DFT results

Calculations on Ca2SCl2 (space group R-3m) with DD-RSH-CAM yield a calculated maximum bandgap in the neighbourhood of the Fermi energy of 6.177 eV and a calculated energy gap between occupied and unoccupied states of 6.177 eV.
Calculations on In6GaP3As4 (space group R3m) with DFT-HSE06 yield a calculated maximum bandgap in the neighbourhood of the Fermi energy of 0.717 eV and a calculated energy gap between occupied and unoccupied states of 0.717 eV.
With DFT-r2SCAN, we obtain for stibnite (Sb2S3) a calculated maximum bandgap in the neighbourhood of the Fermi energy of 1.495 eV and a calculated energy gap between occupied and unoccupied states of 1.495 eV. When it is measured, the band gap is 1.7 eV (antimonite).
With HSE12s, we obtain for Cu2CoSnSe4 (space group I-42m) a calculated maximum bandgap in the neighbourhood of the Fermi energy of 1.150 eV, a calculated energy gap between occupied and unoccupied states of 1.150 eV and a largest single-site spin moment (m_max) of 2.659 Bohr magnetons.
Calculations on the O_F defect (site 2 of 6) in Ag3SbF12 (space group P-1) (1/24 substitution) with DFT-HSE06 yield a calculated maximum bandgap in the neighbourhood of the Fermi energy of 1.635 eV, a calculated energy gap between occupied and unoccupied states of 1.635 eV, a cell spin magnetic moment of 1 Bohr magnetons and a largest single-site spin moment (m_max) of 1.032 Bohr magnetons.
With DFT-HSE06, we obtain for the S_O defect (4-fold site) in SrAuO2 (space group C2/m) (1/12 substitution) a calculated maximum bandgap in the neighbourhood of the Fermi energy of 2.771 eV and a calculated energy gap between occupied and unoccupied states of 2.771 eV.
With HSE12s, we obtain for In2Ga5As6Sb (space group Imm2) a calculated maximum bandgap in the neighbourhood of the Fermi energy of 0.527 eV and a calculated energy gap between occupied and unoccupied states of 0.527 eV.
Calculations on ordered Sc0.5In0.25Ga0.25N (space group R3m) with BEEF-vdW yield a calculated maximum bandgap in the neighbourhood of the Fermi energy of 1.078 eV and a calculated energy gap between occupied and unoccupied states of 1.078 eV.
Calculations on Ir substituting for Mg in post-perovskite MgGeO3 (space group Cmcm) (1 in 6) with LAK yield a calculated maximum bandgap in the neighbourhood of the Fermi energy of 1.675 eV and a calculated energy gap between occupied and unoccupied states of 0.709 eV. Experimentally, undoped MgGeO3 (Pbca) has an optical gap of 5.68 eV (polycrystal, 295 K, diffuse reflectance).
With mBJ, we obtain for a neutral Te vacancy (site 2 of 4) in Zn5SeTe4 (space group Cm) (30-atom cell) a calculated maximum bandgap in the neighbourhood of the Fermi energy of 1.892 eV and a calculated energy gap between occupied and unoccupied states of 1.892 eV.
Calculations on K2Cr2O7 (space group C2/c) with r²SCAN+rVV10 yield a calculated maximum bandgap in the neighbourhood of the Fermi energy of 3.163 eV and a calculated energy gap between occupied and unoccupied states of 3.163 eV.
With DFT (LDA), we obtain for xilingolite (Pb3Bi2S6) a calculated maximum bandgap in the neighbourhood of the Fermi energy of 0.493 eV and a calculated energy gap between occupied and unoccupied states of 0.493 eV.
With DFT-HSE06, we obtain for Ba3V2O8 (space group R-3m) a calculated maximum bandgap in the neighbourhood of the Fermi energy of 5.493 eV and a calculated energy gap between occupied and unoccupied states of 5.493 eV. As measured, it has a band gap of 3.8 eV (powder, diffuse reflectance).
Calculations on a neutral Si interstitial in Sn2Si4C5Ge (space group P2) (24-atom cell) with HISS+SOC yield a calculated maximum bandgap in the neighbourhood of the Fermi energy of 0.651 eV and a calculated energy gap between occupied and unoccupied states of 0.651 eV.
With DFT-HSE06, we obtain for the Ir_Zn defect in ZnAl2O4 spinel (1/8 substitution) a calculated maximum bandgap in the neighbourhood of the Fermi energy of 3.575 eV, a calculated energy gap between occupied and unoccupied states of 3.575 eV, a cell spin magnetic moment of 3 Bohr magnetons and a largest single-site spin moment (m_max) of 1.806 Bohr magnetons.
Calculations on ordered Ga0.75Al0.25P (space group I-42m) with vdW-DF2 yield a calculated maximum bandgap in the neighbourhood of the Fermi energy of 1.701 eV and a calculated energy gap between occupied and unoccupied states of 1.701 eV.
With DFT-HSE06, we obtain for the Ir_Sn defect in alpha-PbO2-type SnO2 (1/8 substitution) (remark: doubtful) a calculated maximum bandgap in the neighbourhood of the Fermi energy of 2.016 eV. Experimentally, SnO2 (Pbcn) has a band gap of 3.74 eV (film, optical transmission).
Calculations on a neutral In-on-Zn antisite in ZnInF5 (space group C2/c) (28-atom cell) with DFT-r2SCAN yield a calculated maximum bandgap in the neighbourhood of the Fermi energy of 3.476 eV and a calculated energy gap between occupied and unoccupied states of 0.000 eV.
Calculations on MgCd2Se3 (space group C2/m) with DFT-HSE06 yield a calculated maximum bandgap in the neighbourhood of the Fermi energy of 0.826 eV and a calculated energy gap between occupied and unoccupied states of 0.826 eV.
Calculations on Rh substituting for V in LaVO4 (space group P21/c) (1 in 4) with OFR2 yield a calculated maximum bandgap in the neighbourhood of the Fermi energy of 1.103 eV and a calculated energy gap between occupied and unoccupied states of 1.103 eV. In the lab, undoped LaVO4 (monoclinic monazite, P21/c) shows a band gap of 3.4 eV (powder, 300 K, diffuse reflectance).
With r²SCAN0+SOC, we obtain for LaCu4Ga (space group F-43m) a calculated maximum bandgap in the neighbourhood of the Fermi energy of 1.097 eV and a calculated energy gap between occupied and unoccupied states of 1.097 eV.
Calculations on the neutral S_i defect in LaAuS2 (space group Pbcm) (32-atom supercell) with HSEsol yield a calculated maximum bandgap in the neighbourhood of the Fermi energy of 1.938 eV and a calculated energy gap between occupied and unoccupied states of 1.938 eV.
Calculations on a neutral Te-on-Cd antisite in BeCdZnTe3 (space group P3m1) (24-atom cell) with DD-PBE0 yield a calculated maximum bandgap in the neighbourhood of the Fermi energy of 1.121 eV and a calculated energy gap between occupied and unoccupied states of 1.121 eV.
With DFT-HSE06, we obtain for the In_B defect in RbBC4N4 (space group I4_1/a) (1/4 substitution) a calculated maximum bandgap in the neighbourhood of the Fermi energy of 7.741 eV and a calculated energy gap between occupied and unoccupied states of 7.741 eV.
Calculations on SnGe3O8 (space group C2/m) with DFT-PBEsol yield a calculated maximum bandgap in the neighbourhood of the Fermi energy of 1.224 eV and a calculated energy gap between occupied and unoccupied states of 1.224 eV.
Calculations on pyrochlore Ca2Ta2O7 with r²SCAN+rVV10 yield a calculated maximum bandgap in the neighbourhood of the Fermi energy of 2.782 eV and a calculated energy gap between occupied and unoccupied states of 2.782 eV.
With r²SCAN+rVV10, we obtain for As substituting for P (site 1 of 2) in In4P3Sb (space group Pmm2) (1 in 12) a calculated maximum bandgap in the neighbourhood of the Fermi energy of 0.276 eV and a calculated energy gap between occupied and unoccupied states of 0.276 eV.
With mTASK, we obtain for Zn substituting for Al in GaAlPAs (space group Pmm2) (1 in 8) a calculated maximum bandgap in the neighbourhood of the Fermi energy of 2.226 eV and a calculated energy gap between occupied and unoccupied states of 0.000 eV.
With DFT-PBEsol, we obtain for the neutral Cd_Te defect (site 1 of 2) in ordered CdS0.6Te0.4 (space group Cm) (30-atom supercell) a calculated maximum bandgap in the neighbourhood of the Fermi energy of 0.413 eV and a calculated energy gap between occupied and unoccupied states of 0.413 eV. In experiments on CdS0.6Te0.4 (alloy), the optical gap is 1.54 eV (film, direct allowed transition, Tauc plot).
Calculations on Cd substituting for Cu in CuPtBiS3 (space group P212121) (25% Cd) with HLE17 yield a calculated maximum bandgap in the neighbourhood of the Fermi energy of 0.836 eV and a calculated energy gap between occupied and unoccupied states of 0.000 eV.
Calculations on the Mg_Bi defect (site 2 of 2) in SrBi2O4 (space group C2/m) (1/8 substitution) with DD-r²SCANH (remark: doubtful) yield a calculated maximum bandgap in the neighbourhood of the Fermi energy of 3.104 eV.
With DFT-HSE06, we obtain for BaHAt (space group P4/nmm) a calculated maximum bandgap in the neighbourhood of the Fermi energy of 3.549 eV and a calculated energy gap between occupied and unoccupied states of 3.549 eV.